First-principles data

Formula; Space group; Case; Method; Remark; Computed band gap [eV]; experiment
K4CdAsP; No. 160; -; DFT-PBEsol; -; 0.7; -
TaSbO5; No. 6; -; mBJ; -; 2.5; -
In6P4SbAs; No. 8; -; mBJ; -; 0.9; -
PtSnS(001) surface; No. 198; thickness t = 6.1 Å; DFT-HSE06; -; 1.4; -
LiCl; -; (110) slab, approx. thickness 7 Å, Cu instead of the outermost Li; DFT-PBEsol; -; 1.5; -
Sb4Se3Te3; No. 31; 2D sheet, 1-layer; HSE06@PBE; -; 0.7; bulk Sb2Se1.5Te1.5 (alloy): optical gap = 0.09 eV (optical properties)
Ge3SSeTe(11-20) surface; No. 156; thickness t = 9.9 Å; DFT-HSE06; -; 0.9; -
LaC2; -; (001) film, about 13 Å thick; DFT-r2SCAN; -; 0.0; -
zinc blende ZnSe(110) surface; No. 216; thickness t = 6.0 Å; PBE0@PBE; -; 3.6; bulk ZnSe (F-43m): band gap = 2.58 eV (298 K, direct)
WMoN(110) surface; No. 74; thickness t = 4.5 Å; DFT-PBE; -; 0.0; -
YScAl2O6; No. 44; -; DFT-PBEsol; -; 3.8; -
CdZnO2(11-20) surface; No. 156; thickness t = 5.1 Å; DFT-PBEsol; -; 1.1; -
GeSiO4; No. 20; -; DFT-PBE; -; 4.1; -
CdP2SnS6; R-3; sheet, 3 layers; rev-vdW-DF2; -; 1.5; -
Si4Ge2As3P3; -; 2D sheet; HSEsol; -; 2.3; -
Ge5Si; P3m1; -; DFT-HSE06; -; 0.8; -
MgGeBr6; No. 146; 2D sheet, layer count 2; DFT-HSE06; -; 2.5; -
eitelite Na2MgC2O6; -; -; HSE06@PBE; -; 6.6; -
Pt2CdSn; No. 187; -; DFT (LDA); -; 0.0; -
Sb2Se2Te; No. 160; -; PBE0@PBE; doubtful: the step to a band edge, which was taken from another method's bands, may not hold here; 0.7; -
m-HfO2(010) surface; -; thickness t = 7.8 Å; HSE06@PBE; -; 3.4; bulk HfO2 (monoclinic, P21/c): band gap = 5.7 eV
B2 RuAl(110) surface; -; thickness t = 12.5 Å; DFT-PBE; -; 0.0; bulk RuAl (Pm-3m): band gap = 0 eV (metallic, no gap)
hcp Al; P63/mmc; (10-10) surface, 12.3 Å film; WC; -; 0.0; bulk Al (Fm-3m): band gap = 0 eV (a metal, no gap)
PtNi3; No. 12; -; DFT-r2SCAN; -; 0.0; -